Computed values

Task: estimate the r²SCAN result for Pb₃MgS₂SeTe (space group I4mm, #107) (+1.6% uniaxial deformation along [110]).
Answer: median energy of optical transitions 3.266 eV, strain energy Es 1.289 meV per atom and uniaxial stress σ (positive in tension) 0.931 GPa

Q: What does r²SCAN give for Ca₂BO₃F (space group R3̄c, #167)?
A: The CBM effective mass is 0.68 mₑ.

Q: What does vdW-DF-cx give for AlCo₂Ta (space group Fm3̄m, #225) (ε_biax = +1% in the (110) plane)?
A: The DOS within ~0.2 eV of EF is 0.641 states/eV per atom, the ⟨vF⟩ is 2.462 10⁵ m/s, the spin polarization near the Fermi level is -0.12 % and the largest local magnetic moment (spin contribution) is 0.840 Bohr magnetons.
When unstrained AlCo2Ta (Fm-3m) is measured, the ordered moment is 0.75 μB (for Co).

Q: What does HSE12s give for Ti2V6C4AsP3 (space group Cm)?
A: The calculated VBM–CBM gap is 0.00 eV.

Task: estimate the rev-vdW-DF2 result for TiSb2O6F2 (space group P-3m1).
Answer: CBM effective mass 0.40 mₑ

Q: What does PBEsol+D3 give for La₂MgSiO₆ (space group R3̄, #148)?
A: The ΔEf is -3.42 eV per atom.

Q: What does PET-MAD-S 1.6 (machine-learned potential) give for YLaO₃ (space group R3̄, #148) (ε_biax = -1.5% in the (112̄0) plane)?
A: The V/N is 15.7 A^3/atom.

Task: estimate the r²SCAN result for BaY2Se3 (space group P-3m1) (C2/m order).
Answer: DOS within ~0.4 eV of EF 0.430 states/eV per atom